PBEsol gives orthorhombic LiTiNO (No. 59) a speed of sound (shear waves, polycrystal) of 5.334 km/s and a Debye temperature from elastic constants of 844.6 K.
PET-OMAD-S (machine-learned potential) predicts that ZrGeO4 (I41/a) (at 15 GPa) (remark: without LO-TO splitting) has a highest-frequency Γ mode without LO–TO splitting of 819 1/cm. Measurements on ZrGeO4 (I41/a) at ambient pressure find a highest zone-centre phonon of 802 cm⁻¹ (powder, Raman spectroscopy).
MACE-MPA-0 (machine-learned potential) gives orthorhombic Na₂PdPtP₂S₈ (No. 69) a VRH shear modulus G of 12.24 GPa, a Young's modulus E in the Hill approximation of 31.86 GPa, a highest Γ-point phonon frequency of the simulation cell of 551.7 1/cm, a mixing energy relative to NaPdPS₄ and NaPtPS₄ in the I4/mcm structure of -2.540 meV per atom, a Poisson's ratio (Hill) of 0.301 and an aggregate compressional wave velocity VP of 3.645 km/s.
PBEsol gives monoclinic IrBiP (No. 14) a mean atomic volume of 20 Å³/atom.
EDIP (force field) gives 3C-SiC (No. 216) (+1% biaxial strain in the (111) plane, other dimensions held) an E(ε) − E(0) of 3.642 meV per atom and a ⟨σ∥⟩ (tension positive) of 5.553 GPa.
OFR2 predicts that orthorhombic ordered Mg₀.₅Cd₀.₅Te (No. 31) has a mean atomic volume of 34 Å³/atom.
PET-MAD-S 1.6 (machine-learned potential) predicts that hexagonal LaAlCO (No. 186) has a bulk elastic modulus of 133 GPa.
PBEsol predicts that monoclinic Ge₂BiSbSe₅ (No. 8) (remark: without LO-TO splitting) has a highest-frequency Γ mode without LO–TO splitting of 185 1/cm.
r2SCAN gives tetragonal CaRh₂GaSi (No. 107) (at 15 GPa) a length of lattice vector a of 4.027 Å, a unit-cell parameter c of 9.676 Å, a ρ of 7.275 g/cm3, an average nearest-neighbor distance ⟨dNN⟩ of 2.469 Å, a minimum first-shell distance around Rh of 2.290 Å and a first-shell Rh bond distance (max.) of 2.417 Å.
SCAN gives cubic MgHfIrAl (No. 216) an energy at which optical absorption first reaches 10 per micrometre of 1.817 eV, a power reflection coefficient at 589 nm of 48.88 %, an index of refraction at 589 nm of 5.007, an imaginary refractive index (589 nm) of 1.760, an index of refraction at 193 nm of 1.691 and an imaginary refractive index (193 nm) of 2.572.
revTPSS gives rhombohedral LaIn₄AgS₈ (No. 160) (remark: doubtful: it includes the strain energy of another functional's geometry) a formation energy from the elements of -0.8 eV atom⁻¹.
PBEsol gives tetragonal TiMoRu₃Co₃ (No. 115) a lowest zone-center optical phonon frequency (negative if imaginary) of 143.9 1/cm, an e-ph resistivity at 300 K (I ∥ ab) of 16.54 micro-ohm cm, a phonon-limited resistivity along the c axis at 300 K of 28.96 micro-ohm cm, an e-ph coupling constant of 0.457 and an electronic mean free path ℓ at 300 K of 4.770 nm.
PET-OMat-S+D3(BJ) (machine-learned potential) predicts that trigonal Na₂CaO₂ (No. 164) has an elastic modulus C44 of 53.71 GPa, a Poisson's ratio (Hill) of 0.231, an aggregate compressional wave velocity VP of 6.701 km/s, a speed of sound (shear waves, polycrystal) of 3.964 km/s and a Debye temperature from elastic constants of 548.4 K.
r2SCAN gives FeSi-type RuSi (No. 198) (-1.5% uniaxial strain along [001]) a mean atomic volume of 13 Å³/atom.
PET-MAD-S 1.6 (machine-learned potential) gives cubic La₇In (No. 225) (+3% uniaxial strain along [110]) (remark: doubtful: this method may have relaxed the cell to another structure than the given one) a lowest zone-center optical phonon frequency (negative if imaginary) of -30.35 1/cm.
PET-MAD-S 1.6 (machine-learned potential) predicts that hexagonal PtZn₃ (No. 194) has a lowest zone-center optical phonon frequency (negative if imaginary) of 69.22 1/cm.
WC gives BaPdHgGa (R3m) a formation energy from the elements of -0.6 eV atom⁻¹.
PET-OMat-S+D3(BJ) (machine-learned potential) gives 1T-HfSe₂ (remark: without LO-TO splitting) a highest-frequency Γ mode without LO–TO splitting of 221 1/cm.
PBEsol predicts that monoclinic BaAg₂SnS₂Se₂ (No. 5) (+2% biaxial strain in the (001) plane) has a computed Eg (direct) of 0.435 eV.
PBEsol predicts that monoclinic Mg₃CuS₃Se (No. 8) has a mean atomic volume of 22 Å³/atom.
PBEsol predicts that orthorhombic Bi₂ZrO₅ (No. 36) has a mean atomic volume of 16 Å³/atom.
PBEsol predicts that rhombohedral ordered Ca₂AsCl₀.₅I₀.₅ (No. 166) has a bulk elastic modulus of 35 GPa.
PBEsol+SOC predicts that AgTaCl6 (R-3) has a computed Eg (direct) of 1.950 eV.
MS-PBEl predicts that orthorhombic GaB₂As₃ (No. 44) has a formation energy from the elements of -0.1 eV atom⁻¹.